Ta2RuCoSi2 (R-3m) was studied in DFT-r2SCAN, where its cell length a equals 3.932 Å and its c equals 21.72 Å.
A gallium-for-manganese substitution (GaMn) in MnCrF5 (C2/c) (1 in 4) was studied in DFT-r2SCAN, where its cell length a equals 8.583 Å, its b lattice parameter equals 6.221 Å, its c equals 7.500 Å and its relative variation of the volume per atom equals -0.089 %.
V substituting for W in WN2 (Fd-3m) (12.5% V) was studied in DFT-r2SCAN, where its cell length a equals 8.469 Å, its average nearest-neighbor distance at the 4-coordinate dopant site equals 1.787 Å and its relative variation of the volume per atom equals -1.207 %.
Within DFT-r2SCAN, W substituting for Ta (site 1 of 3) in TiTa3Nb2C3 (P3m1) (1 in 12) is found to have a cell length a of 3.101 Å, a c of 14.81 Å, an average nearest-neighbor distance at the 3-coordinate dopant site of 2.140 Å and a relative variation of the volume per atom of -0.535 %.
Within r²SCAN+rVV10, Ta2NbMoSe8 (P-6m2) is found to have a cell length a of 3.417 Å and a c of 26.03 Å.
An antimony-for-platinum substitution (SbPt) in PtS2O8 (C2/m) (1 in 4) was studied in r²SCAN+D3(BJ), where its cell length a equals 9.755 Å, its b lattice parameter equals 6.588 Å, its c equals 4.611 Å, its average nearest-neighbor distance at the 6-coordinate dopant site equals 2.155 Å and its relative variation of the volume per atom equals 1.230 %.
A lead-for-tin substitution (PbSn) (site 2 of 3) in Ca2AgZn3Sn4 (C222) (1 in 12) was studied in DFT-r2SCAN, where its cell length a equals 6.392 Å, its b lattice parameter equals 6.425 Å, its c equals 11.57 Å, its average nearest-neighbor distance at the 4-coordinate dopant site equals 2.858 Å and its relative variation of the volume per atom equals 0.753 %.
Sc2MoO6 (I-42m) was studied in DFT-HSE06, where its cell length a equals 3.873 Å, its c equals 14.58 Å, its ρ equals 4.280 g/cm^3, its average nearest-neighbor distance ⟨dNN⟩ equals 1.923 Å and its mean nearest-neighbour (NN) distance of molybdenum for a coordination number of 4 equals 1.754 Å.
A calcium-for-zinc substitution (CaZn) in kesterite Cu2ZnGeTe4 (1 in 4) was studied in DFT-r2SCAN, where its cell length a equals 6.069 Å, its c equals 12.18 Å, its average nearest-neighbor distance at the 4-coordinate dopant site equals 2.952 Å and its relative variation of the volume per atom equals 3.085 %.
Within DFT-PBEsol, a (001) slab of MnGaSn (about 12 Å thick) is found to have a cell length a of 4.075 Å, an average nearest-neighbor distance ⟨dNN⟩ of 2.633 Å and a separation of the outermost nuclei along the surface normal of 10.48 Å.
A mercury-for-aluminum substitution (HgAl) (site 6 of 6) in Al2O3 (Pm) (1 in 12) was studied in DFT-r2SCAN, where its cell length a equals 7.442 Å, its b lattice parameter equals 3.145 Å, its c equals 7.516 Å, its average nearest-neighbor distance at the 6-coordinate dopant site equals 2.212 Å and its relative variation of the volume per atom equals 5.814 %.
NaSrLaBr6 (P3) was studied in DFT-HSE06, where its cell length a equals 8.082 Å and its c equals 4.695 Å.
Within r²SCAN+D3(BJ), Bi substituting for Nb (6-fold site) in Nb2W2S7Te (Cm) (1 in 8) is found to have a cell length a of 26.01 Å, a b lattice parameter of 3.269 Å, a c of 5.807 Å, an average nearest-neighbor distance at the 6-coordinate dopant site of 2.701 Å and a relative variation of the volume per atom of 2.358 %.
Within DFT-PBEsol, Ag substituting for Pd in Co3PdNi6 (P21/m) (1 in 4) is found to have a cell length a of 7.874 Å, a b lattice parameter of 3.499 Å, a c of 7.916 Å, an average nearest-neighbor distance at the 12-coordinate dopant site of 2.584 Å and a relative variation of the volume per atom of 0.363 %.
Cd substituting for Cu in Ag2CuVTe4 (P-42m) (1 in 4) was studied in DFT-r2SCAN, where its cell length a equals 6.359 Å, its c equals 6.194 Å, its average nearest-neighbor distance at the 4-coordinate dopant site equals 2.769 Å and its relative variation of the volume per atom equals 3.434 %.
VFe2Pt3 (P4/mmm) was studied in DFT-PBEsol, where its cell length a equals 2.686 Å, its c equals 11.23 Å, its ρ equals 15.33 g/cm^3, its average nearest-neighbor distance ⟨dNN⟩ equals 2.656 Å and its mean nearest-neighbour (NN) distance of platinum for a coordination number of 12 equals 2.673 Å.
Within DFT-r2SCAN, an antimony-for-silicon substitution (SbSi) in Cu2ZnSiSe2Te2 (C2) (1 in 4) is found to have a cell length a of 13.00 Å, a b lattice parameter of 5.788 Å, a c of 5.792 Å, an average nearest-neighbor distance at the 4-coordinate dopant site of 2.768 Å and a relative variation of the volume per atom of 2.629 %.
A lutetium-for-yttrium substitution (LuY) in CaY2Al9 (R-3m) (1 in 8) was studied in DFT-r2SCAN, where its cell length a equals 5.597 Å, its c equals 26.18 Å, its average nearest-neighbor distance at the 16-coordinate dopant site equals 3.282 Å and its relative variation of the volume per atom equals -0.377 %.
Si substituting for As in Cs3Na3As2 (R-3m) (1 in 8) was studied in DFT-r2SCAN, where its cell length a equals 6.747 Å, its c equals 25.09 Å and its relative variation of the volume per atom equals 0.970 %.
Within DFT-r2SCAN, an iodine-for-sulfur substitution (IS) (site 4 of 4) in RbIn5S8 (C2/m) (1 in 16) is found to have a cell length a of 19.61 Å, a b lattice parameter of 3.881 Å, a c of 9.709 Å, an average nearest-neighbor distance at the 3-coordinate dopant site of 3.089 Å and a relative variation of the volume per atom of 4.844 %.
A hafnium-for-nickel substitution (HfNi) in NiO (R-3m) (1 in 14) was studied in DFT-PBEsol, where its cell length a equals 2.955 Å, its c equals 7.187 Å, its average nearest-neighbor distance at the 6-coordinate dopant site equals 2.108 Å and its relative variation of the volume per atom equals 3.674 %.
PbGeTeO6 (P312) was studied in DFT-HSE06, where its cell length a equals 5.090 Å, its c equals 5.511 Å, its ρ equals 6.760 g/cm^3, its average nearest-neighbor distance ⟨dNN⟩ equals 1.979 Å and its minimum interatomic distance equals 1.902 Å. Experimentally, it has a = 5.089, c = 5.449 Å (powder, X-ray diffraction).
Within DFT-r2SCAN, Ti2Nb5Mo (I4/mmm) is found to have a cell length a of 4.599 Å, a c of 13.18 Å, a ρ of 7.816 g/cm^3, an average nearest-neighbor distance ⟨dNN⟩ of 2.809 Å and a minimum interatomic distance of 2.791 Å.
Within DFT-r2SCAN, Cs3Li2Br5 (Imm2) is found to have a cell length a of 4.397 Å, a b lattice parameter of 25.32 Å and a c of 6.160 Å.
Within DFT-r2SCAN, a boron-for-silicon substitution (BSi) (next to 6 Si) in GeSi7 (R-3m) (1 in 28) is found to have a cell length a of 4.891 Å, a c of 24.42 Å, an average nearest-neighbor distance at the 6-coordinate dopant site of 2.205 Å and a relative variation of the volume per atom of -2.221 %.
trirutile Ta2VO6 was studied in DFT-HSE06 (remark: not the ground state), where its cell length a equals 4.777 Å and its c equals 9.136 Å. As measured, Ta2VO6 (P42/mnm) has a = 4.758, c = 9.159 Å (trirutile).
Sr3Mg9Zn2 (Immm) was studied in DFT-r2SCAN, where its cell length a equals 4.906 Å, its b lattice parameter equals 11.07 Å and its c equals 14.19 Å.
Within DFT-r2SCAN, a nickel-for-gold substitution (NiAu) in HfAuAg (P4/nmm) (1 in 8) is found to have a cell length a of 3.425 Å, a c of 9.434 Å, an average nearest-neighbor distance at the 14-coordinate dopant site of 3.024 Å and a relative variation of the volume per atom of -1.280 %.
Within r²SCAN+D3(BJ), a bismuth-for-tantalum substitution (BiTa) in TaMoS4 (R3m) (1 in 4) is found to have a cell length a of 3.316 Å, a c of 36.58 Å, an average nearest-neighbor distance at the 6-coordinate dopant site of 2.665 Å and a relative variation of the volume per atom of 4.611 %.
YZrP2 (R-3m) was studied in DFT-r2SCAN, where its cell length a equals 3.851 Å and its c equals 19.09 Å.
A lead-for-aluminum substitution (PbAl) (site 2 of 5) in La2AuAl7 (P4mm) (1 in 28) was studied in DFT-r2SCAN, where its cell length a equals 4.393 Å, its c equals 11.05 Å, its average nearest-neighbor distance at the 5-coordinate dopant site equals 2.810 Å and its relative variation of the volume per atom equals 1.512 %.
YRh4Ga2Al (R-3m) was studied in DFT-r2SCAN, where its cell length a equals 4.334 Å and its c equals 22.16 Å.